First-principles data

r2SCAN gives Mg2B25 (P-4n2) a mean atomic volume of 7.7 Å³ per atom.

r2SCAN gives Cs2MgH4 (I4/mmm) a mean atomic volume of 19.5 Å³ per atom. As measured, Cs2MgH4 (Pnma) has a volume of 23.59 Å³/atom (diffraction).

r2SCAN gives BaHfSi3O9 (P-6c2) a mean atomic volume of 14.2 Å³ per atom. In experiments on BaHfSi3O9 (P-6c2), the volume is 14.20 Å³/atom (diffraction).

r2SCAN predicts that YScSi2O7 (C2) has a mean atomic volume of 12.2 Å³ per atom.

r2SCAN predicts that Sr2VO4Cl (Pbcm) has a mean atomic volume of 17.7 Å³ per atom.

r2SCAN predicts that rocksalt ThS has a mean atomic volume of 23.4 Å³ per atom. As measured, it has a volume of 22.93 Å³/atom (diffraction).

r²SCAN+rVV10 gives SiAsS3 (C2/m) a mean atomic volume of 22.3 Å³ per atom.

r2SCAN gives CuBeGaSe3 (Cm) a mean atomic volume of 20.2 Å³ per atom.

r2SCAN predicts that SmBi2O4I (P4/mmm) has a mean atomic volume of 19.0 Å³ per atom. When it is measured, the volume is 18.60 Å³/atom (diffraction).

r2SCAN predicts that tetragonal tungsten bronze Ba3Nb5O15 has a mean atomic volume of 13.8 Å³ per atom.

r²SCAN+rVV10 gives Sr3SnTe4 (P4/mmm) a mean atomic volume of 35.9 Å³ per atom.

r2SCAN gives SmB2C2 (P4/mbm) a mean atomic volume of 10.7 Å³ per atom.